{"formula": "N2 Si1 Zn1", "sg": "No. 187", "xc": "PBE+D3(BJ)", "mean atomic volume [Å^3/atom]": 11.5}
{"formula": "N5 Nb3 V2", "sg": "No. 139", "case": "-1% biaxial strain in the (001) plane", "xc": "PET-OMat-S (machine-learned potential)", "strain-induced change in total energy [meV/atom]": 4.277, "average of the two in-plane principal stresses (tension taken as positive) [GPa]": -6.851}
{"formula": "BaSr2O3", "sg": "P-3m1", "case": "-3% uniaxial strain along [0001], other dimensions held", "xc": "RPBE", "calculated direct gap E_g,dir [eV]": 2.803}
{"formula": "Cr3 Fe3 Sn2", "sg": "No. 187", "case": "+2% uniaxial strain along [0001]", "xc": "GGA-PBE", "mean strain normal to the load axis [%]": -0.520}
{"formula": "W3MoS8", "sg": "Imm2", "case": "-1% uniaxial strain along [100]", "xc": "PBE+D3(BJ)", "remark": "doubtful", "average electron effective mass [m₀]": 0.53}
{"formula": "In4 N8 Sc3 Y1", "sg": "No. 156", "xc": "HSEsol", "calculated direct gap E_g,dir [eV]": 1.877}
{"formula": "Cu1 Ga1 S2", "sg": "No. 31", "xc": "LDA", "enthalpy of formation [eV/atom]": -0.38}
{"formula": "Hf2 Mo3 N6 W1", "sg": "No. 156", "xc": "GGA-PBEsol", "density of states within about 0.4 eV of the Fermi energy [states/eV per atom]": 0.352}
{"formula": "L10 NiFe", "sg": "No. 123", "case": "+1.5% biaxial strain in the (001) plane", "xc": "AM05", "net magnetization [μ_B/atom]": 1.63, "measured": "unstrained Fe0.5Ni0.5 (alloy, Fm-3m): saturation moment per atom 1.65 μB (magnetisation)"}
{"formula": "Au1 Pt7", "sg": "No. 225", "xc": "r2SCAN+SOC", "density of states within about 0.2 eV of the Fermi energy [states/eV per atom]": 1.288}
{"formula": "Au3CuSn4", "sg": "C2/m", "case": "+2% biaxial strain in the (001) plane", "xc": "TPSS", "density of states within about 0.2 eV of the Fermi energy [states/eV per atom]": 0.344}
{"formula": "Sn2C3Si3", "sg": "P3m1", "xc": "SevenNet-l3i5 (machine-learned potential)", "remark": "doubtful: it relaxed to a cell whose proportions differ from the given one's by over 8%", "elastic constant C44 [GPa]": 46.49, "Hill-averaged Poisson ratio": 0.281, "polycrystalline longitudinal elastic wave velocity v_l [km s⁻¹]": 6.006, "polycrystalline transverse sound velocity [km s⁻¹]": 3.314, "Debye temperature from elastic wave velocities [K]": 446.9}